Simulation summary

We ran vdW-DF2 on alpha-InCl (P213) and found that its theoretical band gap is 2.20 eV. When Li$_2$B$_4$O$_7$ (I4$_1$cd) is calculated with PET-MAD (a learned potential that was trained on r²SCAN), at its own relaxed structure and not DFT's, the volume is 9.0 Å3/atom. In the lab, it shows a volume of 8.89 Å³/atom (diffraction). When KBaB$_5$O$_9$ (P2$_1$/c) is calculated with MS2, the formation energy is -2.61 eV per atom. We ran revPBE on alpha-Mn$_3$O$_4$ and found that its bulk modulus is 104 GPa. When Mn3O4 (I41/amd) is measured, the bulk modulus is 137 GPa (hausmannite, powder, isothermal, K' assumed 4, diamond anvil cell XRD). When GdCd$_4$O(BO$_3$)$_3$ (Cm) is calculated with LDA (remark: in its own antiferromagnetic order), the magnetic moment is 0.00 μB per atom. We ran revPBE+D3 on alpha-Bi$_2$Mo$_3$O$_{12}$ (remark: D3 may have made this false; it relaxed far from the starting structure) and found that its static k value is 28.3. As measured, Bi2Mo3O12 (P21/c) has a static permittivity of 19 (ceramic, at microwave frequency). We ran r2SCAN on Ga2SnGeS6 (Fdd2) and found that its a is 7.219 Å, its lattice constant b is 45.662 Å and its lattice parameter c is 11.851 Å. As measured, Ga2SnGeS6 (Fdd2) has a = 7.229, b = 45.366, c = 11.607 Å (298 K, diffraction, on the paper's own axes). We ran revPBE on SrGa2O4 (P21/c) and found that its static k value is 11.8. When it is measured, the static permittivity is 9.2 (ceramic, microwave frequency, sintered at 1275 C). When YAg$_2$ (I4/mmm) is calculated with LDA, the a is 3.631 Å and the lattice parameter c is 8.992 Å. As measured, YAg2 (I4/mmm) has a = 3.701, c = 9.201 Å (MoSi2 type). When double perovskite Ba2CoO6W is calculated with r²SCAN+D3, the μ$_{spin}$(Co) is 2.61 Bohr magnetons. Measurements on it find an ordered moment of 2 μB (cubic double perovskite, rock-salt ordered, powder, for Co, 2 K, neutron diffraction). When Ni3Ti-type TiPd$_3$ is calculated with PBEsol, the volume is 14.5 Å3/atom. Measurements on TiPd3 (Pm-3m) find a volume of 13.94 Å³/atom (diffraction). We ran PET-OMATPES (a learned potential that was trained on r²SCAN), at its own relaxed structure and not DFT's on claudetite (As2O3) (P21/c) and found that its volume is 15.9 Å3/atom. In experiments on it, the volume is 15.30 Å³/atom (diffraction). When ScAg2 (I4/mmm) is calculated with PBE0, the a is 3.543 Å and the lattice parameter c is 8.978 Å. Experiment gives it a = 3.519, c = 8.992 Å (MoSi2 type). When B1 PbS is calculated with r²SCAN+D4, the bulk modulus is 59 GPa. When PbS (Fm-3m) is measured, the bulk modulus is 62.8 GPa (rocksalt (B1)). We ran r²SCAN+rVV10 with independent particles and HSE06's gap, where absorption reaches 1 per μm on defect chalcopyrite HgGa2Se4 (I-4) (on the r2SCAN+rVV10 structure) and found that its theoretical optical band gap is 1.94 eV. As measured, it has a band gap of 1.95 eV (single crystal, photoelectric measurements). We ran r²SCAN-L on HgF$_2$ (Fm$\bar{3}$m) and found that its a is 5.579 Å. In the lab, it shows a = 5.54 Å (fluorite type).